First-principles data

RbCu2Zn2As3 (P-4m2)
functional: DFT-HSE06
remark: doubtful: it includes the strain energy of another functional's geometry
formation energy: -0.2 eV/atom

HfFe4Zr (F-43m)
functional: DFT-PBEsol
lattice constant a: 6.893 Å
density: 9.999 g/cm³
mean distance to the nearest neighbour: 2.574 Å
shortest distance from Hf to its first shell of neighbours: 2.857 Å
longest distance from Hf to its first shell of neighbours: 2.985 Å

Sc2PtCoGa4 (Amm2)
functional: SG4
density of states within about 0.2 eV of the Fermi level: 0.606 states/eV per atom

Ir5Ni2Si2Ge2 (P3m1)
functional: DFT-r2SCAN
density of states within about 0.4 eV of the Fermi level: 0.690 states/eV per atom

fergusonite YNbO4
functional: DFT-PBEsol
volume: 12 Å³/atom
experiment: volume = 12.22 Å³/atom (diffraction)

Hf2VC2N (Imm2), constrained to the Hf2NbC2N lattice
functional: DFT-PBEsol
theoretical band gap: 0.0 eV

GaAlBi2 (Pmm2), +3% biaxial strain in the (001) plane
functional: DFT-r2SCAN
longest distance from Ga to its first shell of neighbours: 2.785 Å
strain normal to the (001) plane: -2.982 %

Nb4V (I4/m)
functional: DFT-PBEsol
volume: 17 Å³/atom

InAl3PAs3 (P3m1)
functional: DFT-PBEsol
shear modulus (Hill average): 35.59 GPa
Young's modulus (Hill average): 91.38 GPa
elastic constant C11: 121.8 GPa
elastic constant C12: 49.33 GPa
elastic constant C13: 36.98 GPa

RhSn2 (I4/mcm), +2% biaxial strain in the (110) plane
functional: DFT-r2SCAN
lattice constant a: 6.453 Å
lattice constant c: 5.842 Å
density: 9.297 g/cm³
mean distance to the nearest neighbour: 2.814 Å
shortest distance from Sn to its first shell of neighbours: 2.797 Å
longest distance from Sn to its first shell of neighbours: 3.602 Å
experiment: unstrained RhSn2 (CoGe2 type): density = 9.39 g/cm³ (low-temperature form); unstrained RhSn2 (high-temperature form, CuAl2 type (C16), I4/mcm): a = 6.412, c = 5.655 Å (X-ray diffraction)

Mg3CdS4 (P-43m)
functional: PET-OMat-S (machine-learned potential)
formation energy: -1.2 eV/atom

Co4P4Se3S (R3), (11-20) biaxial strain, ε_∥ = +3%, ε_⊥ = 0
functional: DFT-r2SCAN
theoretical smallest direct gap: 1.280 eV

Ge3Si4C3 (R3m), at 3 gigapascals
functional: DFT-PBEsol
volume: 14 Å³/atom

CuSn2Te3 (Immm)
functional: PET-OMat-S (machine-learned potential)
remark: without LO-TO splitting
highest zone-center phonon frequency: 116 cm-1

MgTlAlTe4 (I-4)
functional: DFT-PBEsol
hole mass (harmonic mean over directions): 0.173 m_e
shear modulus (Hill average): 14.28 GPa
Young's modulus (Hill average): 36.46 GPa
elastic constant C11: 37.96 GPa
elastic constant C12: 22.77 GPa

La2SbSe (Fd-3m)
functional: SevenNet-0 (machine-learned potential)
bulk modulus: 59 GPa

Hg2SnSiP4 (Fmm2)
functional: DFT-HSE06
theoretical band gap: 0.6 eV

ZrAgIn (P-62m)
functional: N12
density of states within about 0.2 eV of the Fermi level: 0.638 states/eV per atom

CoCuO4 (Cmmm), constrained to the IrCuO4 lattice
functional: DFT-PBEsol
net magnetic moment: 0.4 μB/atom

Mg2Zr3O8 (C2/m)
functional: DFT-r2SCAN
mean distance from the Mg site to its 6 nearest neighbours: 2.291 Å

Ir2CoAl2 (I4/mmm)
functional: PET-OMat-S (machine-learned potential)
elastic constant C11: 92.78 GPa
elastic constant C12: 305.8 GPa
elastic constant C13: 157.3 GPa
elastic constant C33: 304.2 GPa
elastic constant C44: 114.6 GPa

SrCaPb2Te4 (Imma), Imma site ordering, fraction of unlike pairs = 46%
functional: GW (G0W0@PBEsol)
theoretical band gap: 2.4 eV

Fe2PtCu2Ni2 (C2/m)
functional: EAM (force field)
lowest optical phonon at the zone centre (negative if imaginary): 102.0 cm⁻¹

C5FeO5 (C2/c), at 0.5 gigapascals
functional: HSE06+D3
lattice constant a: 11.54 Å
lattice constant b: 6.650 Å
lattice constant c: 9.132 Å
density: 1.956 g/cm³
mean distance to the nearest neighbour: 1.202 Å
shortest distance from C to its first shell of neighbours: 1.141 Å
experiment: C5FeO5 (C2/c): a = 11.71, b = 6.8, c = 9.28 Å (X-ray diffraction, on the paper's own axes)